## K2SnAs2 in Ibam, temperature: 300
Boltzmann equation in r2SCAN+rVV10 results
directionally averaged lattice thermal conductivity κ<sub>L</sub> at 300 K from the r2SCAN phonon BTE: 0.83 W/m-K
r2SCAN BTE phonon thermal conductivity κ<sub>ph</sub> in the direction of poorest heat conduction at 300 K: 0.58 W/m-K
lattice thermal conductivity anisotropy ratio κ<sub>max</sub>/κ<sub>min</sub> at 300 K (BTE, r2SCAN): 2.00

## Lu2UO6 in Immm
Boltzmann equation in r2SCAN results
directionally averaged lattice thermal conductivity κ<sub>L</sub> at 300 K from the r2SCAN phonon BTE: 8.24 W/m-K

## Cd<sub>2</sub>GeSiAs<sub>4</sub> in I-4, temperature: 300, grain: 50
Boltzmann equation in r2SCAN+rVV10 results
directionally averaged lattice thermal conductivity κ<sub>L</sub> at 300 K from the r2SCAN phonon BTE: 6.75 W/m-K
lattice part of the thermal conductivity at 50 nm grain size and 300 K calculated with dispersion-inclusive r²SCAN: 2.2 W/m-K

## K<sub>4</sub>HgP<sub>2</sub> in R-3m, temperature: 300
Boltzmann equation in r2SCAN+rVV10 results
directionally averaged lattice thermal conductivity κ<sub>L</sub> at 300 K from the r2SCAN phonon BTE: 1.47 W/m-K

## LaZnPO in R-3m, temperature: 300
Boltzmann equation in r2SCAN results
directionally averaged lattice thermal conductivity κ<sub>L</sub> at 300 K from the r2SCAN phonon BTE: 8.70 W/m-K

## La2SnS5 in Pbam
Boltzmann equation in r2SCAN results
directionally averaged lattice thermal conductivity κ<sub>L</sub> at 300 K from the r2SCAN phonon BTE: 2.20 W/m-K

## MgGa<sub>2</sub>As<sub>2</sub>S<sub>4</sub> in P-3m1, temperature: 300
Boltzmann equation in r2SCAN+rVV10 results
directionally averaged lattice thermal conductivity κ<sub>L</sub> at 300 K from the r2SCAN phonon BTE: 19.79 W/m-K
r2SCAN BTE phonon thermal conductivity κ<sub>ph</sub> in the direction of poorest heat conduction at 300 K: 0.85 W/m-K
ratio of the largest to the smallest principal lattice thermal conductivity at 300 K in r2SCAN with van der Waals interactions: 34.5
mean relative phonon linewidth at 300 K (dispersion-corrected r2SCAN): 0.8 %
relative coherence contribution to the lattice thermal conductivity at 300 K (BTE, r2SCAN): 1 %

## LaI<sub>2</sub>F in P6<sub>3</sub>/mmc
Boltzmann equation in r2SCAN+D4 results
directionally averaged lattice thermal conductivity κ<sub>L</sub> at 300 K from the r2SCAN phonon BTE: 2.84 W/m-K

## Zr<sub>2</sub>NS<sub>2</sub>Cl in P-3m1, temperature: 300
Boltzmann equation in r2SCAN+rVV10 results
directionally averaged lattice thermal conductivity κ<sub>L</sub> at 300 K from the r2SCAN phonon BTE: 10.79 W/m-K
r2SCAN BTE phonon thermal conductivity κ<sub>ph</sub> in the direction of poorest heat conduction at 300 K: 1.17 W/m-K
ratio of the largest to the smallest principal lattice thermal conductivity at 300 K in r2SCAN with van der Waals interactions: 13.4
mean relative phonon linewidth at 300 K (dispersion-corrected r2SCAN): 2.4 %
relative coherence contribution to the lattice thermal conductivity at 300 K (BTE, r2SCAN): 1 %

## Mg<sub>2</sub>PtO<sub>4</sub> in Imma, temperature: 300, grain: 20
Boltzmann equation in r2SCAN results
directionally averaged lattice thermal conductivity κ<sub>L</sub> at 300 K from the r2SCAN phonon BTE: 43.73 W/m-K
r2SCAN BTE phonon thermal conductivity κ<sub>ph</sub> in the direction of poorest heat conduction at 300 K: 30.67 W/m-K
lattice thermal conductivity anisotropy ratio κ<sub>max</sub>/κ<sub>min</sub> at 300 K (BTE, r2SCAN): 2.23
average relative linewidth ⟨Γ/ω⟩ at 300 K from the r2SCAN phonon Boltzmann equation: 0.6 %
relative coherence contribution to the lattice thermal conductivity at 300 K (BTE, r2SCAN): 1 %
r2SCAN lattice thermal conductivity at 300 K for a grain size of 20 nm: 8.4 W/m-K

## RbZn4As3 in P4/mmm
Boltzmann equation in r2SCAN results
directionally averaged lattice thermal conductivity κ<sub>L</sub> at 300 K from the r2SCAN phonon BTE: 1.52 W/m-K
lattice thermal conductivity anisotropy ratio κ<sub>max</sub>/κ<sub>min</sub> at 300 K (BTE, r2SCAN): 3.59
r2SCAN BTE phonon thermal conductivity κ<sub>ph</sub> in the direction of poorest heat conduction at 300 K: 0.56 W/m-K
lab value: RbZn4As3 (P4/mmm): thermal conductivity = 1.61 W/(m K) (polycrystal, doped, 97% dense, 312 K, less the electrons' part, laser flash)

## Ba<sub>3</sub>TeO<sub>6</sub> in P2<sub>1</sub>/c, temperature: 300
Boltzmann equation in r2SCAN results
directionally averaged lattice thermal conductivity κ<sub>L</sub> at 300 K from the r2SCAN phonon BTE: 0.65 W/m-K
r2SCAN BTE phonon thermal conductivity κ<sub>ph</sub> in the direction of poorest heat conduction at 300 K: 0.57 W/m-K
lattice thermal conductivity anisotropy ratio κ<sub>max</sub>/κ<sub>min</sub> at 300 K (BTE, r2SCAN): 1.27
r2SCAN average phonon linewidth-to-frequency ratio at 300 K: 7.2 %
off-diagonal share of κ<sub>lat</sub> at 300 K with the r2SCAN meta-GGA: 62 %